DFT results

Q: What does PBE give for ScGa2AlO6 (R3) (-1.5% biaxial strain in the (0001) plane)?
A: The calculated lowest direct band-gap energy E_dir is 3.958 eV.

Task: estimate the PBE result for MgCdZn2O4 (P3m1) (+1.5% biaxial strain in the (0001) plane).
Answer: calculated lowest direct band-gap energy E_dir 0.200 eV

Q: What does PBE give for ordered SnSe0.2Te0.8 (I4/mmm) (remark: doubtful: the gap is so narrow that the bands may be crossed or inverted)?
A: The calculated lowest direct band-gap energy E_dir is 0.126 eV.

Q: What does GW (G₀W₀@PBE) give for B2AlP3 (Imm2)?
A: The calculated lowest direct band-gap energy E_dir is 1.409 eV.

Task: estimate the PBE+D2 result for InAlBN3 (P3m1) (remark: doubtful: the gap is so narrow that the bands may be crossed or inverted).
Answer: calculated lowest direct band-gap energy E_dir 0.090 eV

Q: What does PBE0 give for wurtzite ZnS (P63mc)?
A: The calculated lowest direct band-gap energy E_dir is 3.986 eV.
When it is measured, the band gap is 3.91 eV (2H, 2 K, gap at Gamma).

Task: estimate the PBE0 result for ordered Sc0.75Ga0.25N (P4/mmm).
Answer: calculated lowest direct band-gap energy E_dir 1.963 eV

Q: What does HSEsol give for ScGaAl2O6 (R3) (+4.5% biaxial strain in the (0001) plane)?
A: The calculated lowest direct band-gap energy E_dir is 4.825 eV.

Q: What does LDA give for Zn2SiO4-II?
A: The calculated lowest direct band-gap energy E_dir is 2.807 eV.
Experimentally, Zn2SiO4 (willemite, R-3) has a band gap of 5.4 eV.

Task: estimate the PBE+D3(BJ) result for Cd2ZnTe3 (I-4m2).
Answer: calculated lowest direct band-gap energy E_dir 0.841 eV

Task: estimate the PBEsol result for Sn2ZnO3 (C2/m).
Answer: calculated lowest direct band-gap energy E_dir 1.639 eV

Q: What does HSE06@PBE give for MgSnO2 (Imma)?
A: The calculated lowest direct band-gap energy E_dir is 2.485 eV.

Q: What does HSE06@PBE give for Mg2AsBr (R3m) (at 2 GPa)?
A: The calculated lowest direct band-gap energy E_dir is 0.877 eV.

Task: estimate the HSE06@PBE result for BaPI (Cc) (+2.4% biaxial strain in the (100) plane).
Answer: calculated lowest direct band-gap energy E_dir 0.970 eV

Q: What does PBE give for SnO2 (Imma)?
A: The calculated lowest direct band-gap energy E_dir is 1.841 eV.
As measured, SnO2 (P42/mnm) has a band gap of 3.6 eV (n-type).

Task: estimate the PBE result for InAlPSb (Pmm2) (+2.4% uniaxial strain along [001]).
Answer: calculated lowest direct band-gap energy E_dir 0.217 eV

Q: What does PW91 give for ordered Ge0.9Si0.1 (R3m) (+1% uniaxial strain along [11-20])?
A: The calculated lowest direct band-gap energy E_dir is 0.258 eV.

Task: estimate the PBEsol result for Ta2O5 (Cmmm) (-1.5% biaxial strain in the (010) plane, other dimensions held).
Answer: calculated lowest direct band-gap energy E_dir 2.793 eV
Experiment gives unstrained Ta2O5 (Amm2) a band gap of 4.0 eV (powder, diffuse reflectance).

Q: What does HSE06@PBE give for Li2AsPS6 (Cm) (+3% biaxial strain in the (100) plane, other dimensions held)?
A: The calculated lowest direct band-gap energy E_dir is 2.886 eV.

Task: estimate the PBE0@PBE result for wurtzite LiBr (P63mc).
Answer: calculated lowest direct band-gap energy E_dir 6.881 eV
When LiBr (rock salt, Fm-3m) is measured, the band gap is 7.6 eV (mostly low-temperature values).

Q: What does GLLB-SC give for Sr3Hf2SnO9 (P-3m1) (+1.6% biaxial strain in the (0001) plane)?
A: The calculated lowest direct band-gap energy E_dir is 7.437 eV.

Task: estimate the r2SCAN result for Cu2ZnTiS4 (I-42m).
Answer: calculated lowest direct band-gap energy E_dir 0.986 eV

Q: What does PBE+D3(BJ) give for Re3S4Cl (P-1) (+3% biaxial strain in the (001) plane)?
A: The calculated lowest direct band-gap energy E_dir is 1.272 eV.

Q: What does r2SCAN give for Ge2STe (Cm)?
A: The calculated lowest direct band-gap energy E_dir is 0.756 eV.